## In2SnSe3 [P-3m1]
r2SCAN meta-GGA results
energy of formation: -0.5 eV per atom

## LiIn2Al3S8 [Imm2], bands: hse06, direction: fastest, kelvin: 300, field: 100, length: 50
ensemble Monte Carlo (on r2SCAN's valleys corrected by HSE06) results
maximum drift velocity of electrons: 1.36 10⁷ cm/s
field at which electrons reach 90% of their maximum velocity: 120 kV/cm
fall of the electrons' velocity between the field of its maximum and twice that field: 15 %
drift velocity of electrons at 100 kV/cm: 1.14 10⁷ cm/s
mean energy of electrons at 100 kV/cm: 0.080 eV
mean velocity of electrons over their first 50 nm at 100 kV/cm: 1.09 10⁷ cm/s

## YAlTiO5 [C2/c]
DD-RSH-CAM with spin-orbit coupling results
theoretical excess of the least direct gap over the band gap by DD-RSH-CAM: 0.16 eV

## CuGaF4 [P2_1/c]
r2SCAN+D4 results
energy of formation: -2.3 eV per atom

## orthorhombic silver(I) nitrate
HSE06+D3 results
volume: 13 Å³ per atom
measured: volume = 12.97 Å³/atom (diffraction)

## CsBaVO4 [P2_12_12_1]
HSE06 hybrid DFT results
theoretical band gap: 5.6 eV

## Mo5C2 [C2/c]
r2SCAN meta-GGA results
density: 9.23 g/cm³
energy above competing phases: 51 meV/atom
cohesive energy: 6.26 eV/atom
states at Fermi level: 0.60 per eV per atom

## Mg2CuAgSb2 [I-4c2]
r2SCAN meta-GGA results
bulk modulus: 67 GPa

## TiNb3Te3I5 [R3m]
r2SCAN+rVV10 results
net moment: 0.2 μB per atom

## moganite (SiO2) [C2/c]
r2SCAN meta-GGA results
energy of formation: -3.0 eV per atom
measured: SiO2 (alpha, P3121): formation enthalpy = -910.94 kJ/mol (298 K)

## BaBi3Ge3As5O24 [P3]
HSE06 hybrid DFT results
net moment: 0.0 μB per atom

## Rb4Li6Mg5H7F13 [Pmmm]
r2SCAN+rVV10 results
energy of formation: -2.4 eV per atom

## NbV3O10 [P2_1]
Meep, on r2SCAN+U with the gap of HSE06 results
wire-grid extinction ratio at 248 nm: 36.2 dB
wire-grid transmittance at 248 nm: 44 %

## tantalum monocarbide (TaC) [P6_3/mmc]
DFT (PBEsol) results
net moment: 0.0 μB per atom

## In4SbTe3 [Pm-3m]
r2SCAN+rVV10, for the best-conducting or the mean polarisation results
remark: above a zero of ε1 at 1.38 eV that is too damped to count
energy of the lowest plasmon for the best-conducting or the mean polarisation: 14.08 eV

## Fe2CoIr [Fm-3m], (331) surface
r2SCAN meta-GGA results
surface energy: 2.5 J/m²